DFT results

Ag3Al intermetallic (I4/mmm), cell parameters taken from Hg3Al by DFT-PBEsol => mean density of states in a window of roughly ±0.2 eV centred on E_F 0.297 states/eV per atom, mean carrier speed at the Fermi energy 8.867 10⁵ m/s
AlB2-type LuSi2, +1.5% (0001) biaxial strain, out-of-plane dimension fixed by PBE+D3 => mean density of states in a window of roughly ±0.2 eV centred on E_F 0.525 states/eV per atom, mean carrier speed at the Fermi energy 7.086 10⁵ m/s, strain energy per atom 4.546 meV per atom, mean in-plane stress σ_∥ (positive = tensile) 3.317 GPa
rocksalt LaSb by DFT-PBEsol => mean density of states in a window of roughly ±0.2 eV centred on E_F 0.153 states/eV per atom, mean carrier speed at the Fermi energy 5.193 10⁵ m/s
L10 NiFe by DFT-PBEsol => mean density of states in a window of roughly ±0.2 eV centred on E_F 0.621 states/eV per atom, mean carrier speed at the Fermi energy 4.495 10⁵ m/s, spin polarization near E_F -34.94 %, highest spin moment of any atom 2.562 Bohr magnetons, energy relative to the CsCl-type phase -161.5 meV per atom [measured: Fe0.5Ni0.5 (alloy, Fm-3m): ordered moment 2.6 μB (for Fe, neutron diffraction and magnetometry)]
stannite SnMnCu2S4 (I-42m) by SCAN => mean density of states in a window of roughly ±0.2 eV centred on E_F 0.049 states/eV per atom, spin polarization near E_F 13.59 %, highest spin moment of any atom 4.236 Bohr magnetons [measured: ordered moment 4.28 μB (single crystal, for Mn, 2 K, single-crystal neutron diffraction)]
Nb3Sn intermetallic (Pm-3n), cell parameters taken from Nb3Ge by DFT-PBEsol => mean density of states in a window of roughly ±0.2 eV centred on E_F 1.332 states/eV per atom
Hg2SnSe2Te (I4/mmm), on the lattice of Pb2SnSe2Te by DFT (r2SCAN) => mean density of states in a window of roughly ±0.2 eV centred on E_F 0.300 states/eV per atom
InBNAs (P3m1), cell parameters taken from GaBNAs by r2SCAN+rVV10 (remark: doubtful) => mean density of states in a window of roughly ±0.2 eV centred on E_F 0.290 states/eV per atom, mean carrier speed at the Fermi energy 8.498 10⁵ m/s
rock-salt HgTe (Fm-3m) by DFT (LDA) => mean density of states in a window of roughly ±0.2 eV centred on E_F 0.549 states/eV per atom, mean carrier speed at the Fermi energy 8.940 10⁵ m/s
ZrWN (zirconium tungsten nitride) (P3m1), cell parameters taken from ZrWC by PW91 => mean density of states in a window of roughly ±0.2 eV centred on E_F 0.410 states/eV per atom, mean carrier speed at the Fermi energy 5.538 10⁵ m/s
AlPt3 intermetallic (Pm-3m) by DFT-PBEsol => mean density of states in a window of roughly ±0.2 eV centred on E_F 0.656 states/eV per atom, mean carrier speed at the Fermi energy 3.868 10⁵ m/s
TiMoN2 (R-3m) by rSCAN => mean density of states in a window of roughly ±0.2 eV centred on E_F 0.501 states/eV per atom, mean carrier speed at the Fermi energy 5.495 10⁵ m/s
CeZrNi4 intermetallic (F-43m) by DFT (LDA) => mean density of states in a window of roughly ±0.2 eV centred on E_F 1.480 states/eV per atom
Cu6AlSn intermetallic (Pmm2), +3% strain applied along the [001] axis by revPBE+D3(BJ) => mean density of states in a window of roughly ±0.2 eV centred on E_F 0.271 states/eV per atom
AgAl3 intermetallic (Cmmm) by DFT (r2SCAN) => mean density of states in a window of roughly ±0.2 eV centred on E_F 0.336 states/eV per atom
BaPtCd (P-6m2) by WC => mean density of states in a window of roughly ±0.2 eV centred on E_F 0.362 states/eV per atom, mean carrier speed at the Fermi energy 5.651 10⁵ m/s